| crystal | symmetry | system | functional | result | expt. |
|---|---|---|---|---|---|
| Zr2Ta3NbN2 | P4mm | +0.8% biaxial strain in the (001) plane | GGA-PBEsol | density of states within about 0.2 eV of the Fermi level 0.612 states/eV per atom; energy relative to the unstrained cell 1.929 meV/atom; mean in-plane stress, positive in tension 2.581 GPa | - |
| Cu5NiRu2 | P3m1 | - | LDA | density of states within about 0.2 eV of the Fermi level 0.838 states/eV per atom | - |
| Hf3In2Ir2MgNi | Amm2 | - | r²SCAN | density of states within about 0.2 eV of the Fermi level 0.532 states/eV per atom; shear modulus (Hill average) 59.10 GPa; Young's modulus (Hill average) 156.6 GPa; Poisson's ratio (Hill average) 0.325; longitudinal speed of sound in a polycrystal 4.240 km/s; transverse speed of sound in a polycrystal 2.158 km/s | - |
| AgPd6Pt | P4/mmm | - | LDA | density of states within about 0.2 eV of the Fermi level 1.811 states/eV per atom | - |
| InPdSn | P4mm | under an applied pressure of 4 GPa | vdW-DF-cx | density of states within about 0.2 eV of the Fermi level 0.420 states/eV per atom | - |
| Ti2Co4InAl | P4/mmm | - | GGA-PBEsol | density of states within about 0.2 eV of the Fermi level 0.636 states/eV per atom; spin polarisation near the Fermi level 38.65 %; largest spin moment on one atom 0.453 μB | - |
| Nb2SiC | P63/mmc | - | GGA-PBEsol | density of states within about 0.2 eV of the Fermi level 0.360 states/eV per atom | - |
| cubic perovskite FeLaO3 | - | - | GGA-PBEsol | density of states within about 0.2 eV of the Fermi level 0.481 states/eV per atom; spin polarisation near the Fermi level -62.70 %; largest spin moment on one atom 2.247 μB | FeLaO3 (Pnma): ordered moment 4 μB (for Fe, 290 K, neutron powder diffraction) |